Simulation summary

Crystal; Space group; Theory; Remark; Result; lab value
monoclinic Cs2TeSe4; C2/m; hybrid DFT (HSE06); -; "calculated minimum direct energy gap 1.88 eV; calculated electronic band gap E_g with SOC included 1.63 eV; calculated direct band gap with SOC 1.82 eV"; -
monoclinic C14H14CdN4S2; P2_1/c; hybrid DFT (HSE06); -; "calculated minimum direct energy gap 4.67 eV; calculated electronic band gap E_g with SOC included 4.67 eV"; -
triclinic CaMg(HAsO4)2·2H2O; P-1; hybrid DFT (HSE06); -; "calculated minimum direct energy gap 6.22 eV; calculated electronic band gap E_g with SOC included 6.16 eV"; -
monoclinic Ni3Mn(PO4)4; Pm; hybrid DFT (HSE06); -; calculated minimum direct energy gap 0.73 eV; -
NH4F-I; -; r²SCAN+rVV10; -; calculated minimum direct energy gap 6.71 eV; -
triclinic (N2H6)(BF4)2; P-1; hybrid DFT (HSE06); -; "calculated minimum direct energy gap 10.46 eV; calculated electronic band gap E_g with SOC included 10.43 eV"; -
NiGeS3; Amm2; hybrid DFT (HSE06); -; "calculated minimum direct energy gap 2.33 eV; calculated electronic band gap E_g with SOC included 2.01 eV"; -
monoclinic InGeF5; C2/m; r²SCAN+rVV10; -; calculated minimum direct energy gap 4.03 eV; -
monoclinic Tl3TbAc2Te6; C2/m; hybrid DFT (HSE06); 4f levels left out; "calculated minimum direct energy gap 2.04 eV; calculated electronic band gap E_g with SOC included 1.34 eV; calculated direct band gap with SOC 1.82 eV"; -
monoclinic CaZn2(AsO4)2·4H2O; Pc; hybrid DFT (HSE06); -; "calculated minimum direct energy gap 5.36 eV; calculated electronic band gap E_g with SOC included 5.32 eV"; -
monoclinic K2CdBe2S4; C2/m; hybrid DFT (HSE06); -; "calculated minimum direct energy gap 3.38 eV; calculated electronic band gap E_g with SOC included 3.36 eV"; -
triclinic C13H8Cl2N6O2; P-1; hybrid DFT (HSE06); -; "calculated minimum direct energy gap 2.69 eV; calculated electronic band gap E_g with SOC included 2.66 eV"; -
YOF; Pnma; hybrid DFT (HSE06); -; "calculated minimum direct energy gap 6.66 eV; calculated electronic band gap E_g with SOC included 6.66 eV"; YOF (R-3m): band gap 7.2 eV (powder)
monoclinic RbLiPuCl5; C2/c; hybrid DFT (HSE06); -; calculated minimum direct energy gap 3.53 eV; -
monoclinic Ba2N2I; C2/c; hybrid DFT (HSE06); -; calculated minimum direct energy gap 0.76 eV; -
triclinic BaAgCu2Cl6; P-1; hybrid DFT (HSE06); -; calculated minimum direct energy gap 0.20 eV; -
RhF4; P21/c; hybrid DFT (HSE06); -; calculated minimum direct energy gap 1.82 eV; -
monoclinic K3Ag2Zr4F23; P2_1/c; hybrid DFT (HSE06); -; calculated minimum direct energy gap 3.16 eV; -
monoclinic Li3Ce2TiSe6; C2/m; DFT (r2SCAN); -; calculated minimum direct energy gap 0.38 eV; -
rhombohedral CsNbF6; R-3; hybrid DFT (HSE06); -; "calculated minimum direct energy gap 7.71 eV; calculated electronic band gap E_g with SOC included 7.63 eV"; -
rhombohedral KTbS2; R-3m; hybrid DFT (HSE06); 4f levels left out; calculated minimum direct energy gap 3.92 eV; -
triclinic ZnNi2AsO6; P1; hybrid DFT (HSE06); -; calculated minimum direct energy gap 2.19 eV; -
triclinic C13H14F2N6O2; P-1; hybrid DFT (HSE06); -; "calculated minimum direct energy gap 5.36 eV; calculated electronic band gap E_g with SOC included 5.34 eV"; -
triclinic BaY3F11; P-1; hybrid DFT (HSE06); -; "calculated minimum direct energy gap 9.51 eV; calculated electronic band gap E_g with SOC included 9.49 eV"; -